{"compound": "niobium-doped WSe2 with a dopant concentration of 10^20.7 cm⁻³, grown at 1100 °C and anion share 0.5", "method": "Our DFT code (r2SCAN)", "remark": "in holes, at the solubility limit", "log10 of the doping limit per cm³": 21.08}
{"compound": "NbMoAs2S4 (001)", "space_group": "P2/m, monoclinic", "method": "r²SCAN", "work function [eV]": 6.24}
{"compound": "Nb-doped Ni Σ5(310) grain boundary", "method": "GGA-PBE", "work of separation [J/m²]": 4.24, "segregation energy [eV per solute]": -1.18, "embrittling potency [eV per solute]": -0.823, "segregation energy of the least bound solute [eV]": -1.18}
{"compound": "NbSnSb", "space_group": "Fmmm, orthorhombic", "method": "r2SCAN+rVV10", "calculated band gap [eV]": 0.00}
{"compound": "InAsO3", "space_group": "R-3, rhombohedral", "method": "vdW-DF3-opt2", "formation energy [eV per atom]": -1.24}
{"compound": "kyanite-type Al2GeO5", "space_group": "P-1, triclinic", "method": "HSE", "calculated least direct gap [eV]": 6.12}
{"compound": "Li2Ba2P", "space_group": "R-3m, rhombohedral", "method": "r²SCAN", "volume [Å³ per atom]": 33.7}
{"compound": "Pb6I7Br7", "space_group": "C2/m, monoclinic", "method": "r2SCAN+rVV10", "magnetic moment [μB per atom]": 0.00}
{"compound": "EuRu2Ga2B", "space_group": "P4/mmm, tetragonal", "method": "r²SCAN", "density [g/cm³]": 8.63, "energy above competing phases [meV/atom]": -108, "cohesive energy [eV/atom]": 5.03, "states at Fermi level [per eV per atom]": 0.49}
{"compound": "AcInSi", "space_group": "I41md, tetragonal", "method": "r²SCAN", "formation energy [eV per atom]": -0.57}
{"compound": "Cs2PtI6", "space_group": "Fm-3m", "method": "r2SCAN+rVV10", "volume [Å³ per atom]": 40.4, "measured": "volume 40.73 Å³/atom (diffraction)"}
{"compound": "TlPb2Br4Cl3 (11-2)", "space_group": "C2/m, monoclinic", "method": "r2SCAN+rVV10", "surface energy [J/m²]": 0.30}
{"compound": "BeSiO3", "space_group": "Aem2, orthorhombic", "method": "GGA-PBEsol", "magnetic moment [μB per atom]": 0.00}
{"compound": "S impurity in Al45In3N48", "method": "Our DFT code (r2SCAN, Freysoldt)", "(+/−) depth [eV]": 0.0672, "correlation energy U [eV]": -0.0329, "optical ionisation energy [eV]": 1.04}
{"compound": "Pt6AuSb (111)", "space_group": "Fm-3m, cubic", "method": "RPBE", "adsorption energy of O by RPBE [eV]": 1.77, "adsorption energy of OH by RPBE [eV]": 0.49, "adsorption energy of O less that of OH by RPBE [eV]": 1.28}
{"compound": "MnV2O7", "space_group": "R-3, rhombohedral", "method": "r2SCAN+U", "density [g/cm³]": 2.95, "energy above competing phases [meV/atom]": 8}
{"compound": "MnVO5", "space_group": "Cm, monoclinic", "method": "r2SCAN+U", "formation energy [eV per atom]": -1.69}
{"compound": "half-Heusler LaPdBi (100)", "method": "r2SCAN+rVV10", "surface energy [J/m²]": 1.01}
{"compound": "La2O2Se", "space_group": "I4/mmm, tetragonal", "method": "HSE", "calculated band gap [eV]": 3.45}
{"compound": "PtS", "space_group": "P42/mmc, tetragonal", "method": "r²SCAN", "volume [Å³ per atom]": 18.7, "measured": "volume 18.36 Å³/atom (diffraction)"}
{"compound": "SrPdSb", "space_group": "Pnma, orthorhombic", "method": "r2SCAN+rVV10", "formation energy [eV per atom]": -0.99}
{"compound": "AlSbO4", "space_group": "Cmmm", "system": "(100) surface", "method": "r2SCAN+rVV10", "ionization energy [eV]": 8.07}
{"compound": "Ba2LaNbO6", "space_group": "P21/c, monoclinic", "method": "r²SCAN", "volume [Å³ per atom]": 16.2, "measured": "Ba2LaNbO6 (C2/m): volume 15.61 Å³/atom (300 K, diffraction)"}
{"compound": "Cl–Si(NH)–O–Si–CN dimers at +2% strain", "method": "Quantum ESPRESSO (PBE, equivalent core)", "N 1s shift [eV]": -1.44, "Si 2p shift of the right atom [eV]": 1.53}